Computed values

| Compound | Symmetry | Functional | Remark | Result | experiment |
|---|---|---|---|---|---|
| Ge1 Te4 Zr1 | Cmc2₁ | r2SCAN meta-GGA | - | ΔEf -0.60 eV/atom | - |
| S3 Ti1 | P2₁/m | DFT-LDA | - | ΔEf -1.11 eV/atom | - |
| alpha-ThSi2-type LaSi2 | I41/amd | r2SCAN meta-GGA | - | mean atomic volume 21.9 Å³/atom | - |
| Ge1 In2 Na2 S6 | Cc | HSE06 hybrid DFT | - | calculated bandgap energy 3.43 eV | band gap = 3.17 eV (powder, 298 K, UV-vis diffuse reflectance) |
| MoBr3 | Pmmn | B3LYP | it relaxed far from the starting structure | calculated smallest valence-to-conduction band separation at the same k-point 3.25 eV | - |
| 2-MnP₄ | - | HSEsol | - | a-axis lattice constant 5.036 angstrom; b lattice parameter 5.739 angstrom; lattice parameter c 5.784 angstrom; unit cell angle ∠(b, c) 107.45 deg; β 115.94 deg; angle between the a and b axes 93.88 deg | a = 5.861, b = 5.104, c = 5.836 Å (diffraction, on the paper's own axes) |
| Th3P4-type La₃Se₄ | - | DFT-LDA | - | longitudinal elastic wave velocity 4.29 km s⁻¹; vT 2.28 km s⁻¹; Debye temp. 260 K | Debye temperature = 195 K (calorimetric) |
| Mn1 O4 S1 | Cmcm | vdW-DF2 | - | a-axis lattice constant 5.399 angstrom; b lattice parameter 8.223 angstrom; lattice parameter c 6.932 angstrom | a = 5.267, b = 8.046, c = 6.848 Å (diffraction, on the paper's own axes) |
| zircon-type YVO₄ | - | DFT-LDA | - | εs 10.9 | static permittivity = 9.9 (polycrystal, microwave dielectric measurement) |
| Cd1 Ge2 Na2 S6 | Cc | B3LYP | - | calculated bandgap energy 3.50 eV | - |
| NaCl-type YbS | - | BLYP | - | calculated bandgap energy 0.00 eV | band gap = 1.3 eV |
| Ag5 Cs1 Te3 | P4₂/mnm | BLYP | it relaxed far from the starting structure | calculated smallest valence-to-conduction band separation at the same k-point 0.31 eV | - |
| red bronze KMo3O9 | C2/m | r2SCANh | - | a-axis lattice constant 14.640 angstrom; b lattice parameter 7.637 angstrom; lattice parameter c 6.381 angstrom; β 92.64 deg | - |
| perovskite LaScO₃ | - | PBE0 | - | a-axis lattice constant 5.790 angstrom; b lattice parameter 8.085 angstrom; lattice parameter c 5.661 angstrom | a = 5.794, b = 8.095, c = 5.678 Å (295 K, on the paper's own axes) |
| monoclinic NaNiO₂ | - | PBE+U | - | mean atomic volume 10.5 Å³/atom | volume = 9.98 Å³/atom (diffraction) |
| TiOBr | Pmmn | B3LYP | it relaxed far from the starting structure | a-axis lattice constant 3.573 angstrom; b lattice parameter 3.791 angstrom; lattice parameter c 13.093 angstrom | a = 3.485 Å (short in-plane axis, on the paper's own axes) |
| α-KHF2 | I4/mcm | r2SCAN meta-GGA | - | mean atomic volume 13.3 Å³/atom | volume = 13.68 Å³/atom (diffraction) |
| eta-AuSn₄ | Ccce | r2SCAN meta-GGA | - | mean atomic volume 25.6 Å³/atom | AuSn4 (Aea2): volume = 24.84 Å³/atom (diffraction) |
| K2ZnSn2Se6 | P4/ncc | HSE06+D3 | - | mean atomic volume 28.1 Å³/atom | volume = 29.55 Å³/atom (293 K, diffraction) |
| kamiokite (Fe₂Mo₃O₈) | - | revPBE+D3 | D3 may have made this false | Fe spin moment 3.33 Bohr magnetons; Mo spin moment 0.02 Bohr magnetons | ordered moment = 4.61 μB (hexagonal polar, for Fe, 1.7 K, neutron powder diffraction) |
| Cu1 Nb2 Se12 Tl3 | P2₁/c | AM05 | it relaxed far from the starting structure | ΔEf -0.45 eV/atom | - |
| ε-FeSi | P213 | PBEsol, at 300 K with vibrations, on the crystal relaxed again in that | - | mean atomic volume 10.8 Å³/atom | - |
| A15 V₃Sn | Pm3̄n | r2SCAN+rVV10 | in its own antiferromagnetic order | net magnetic moment μ 0.00 μ_B/atom | - |
| KDP-type NH₆AsO₄ | - | r2SCAN+rVV10 | - | mean atomic volume 9.1 Å³/atom | volume = 9.53 Å³/atom (diffraction) |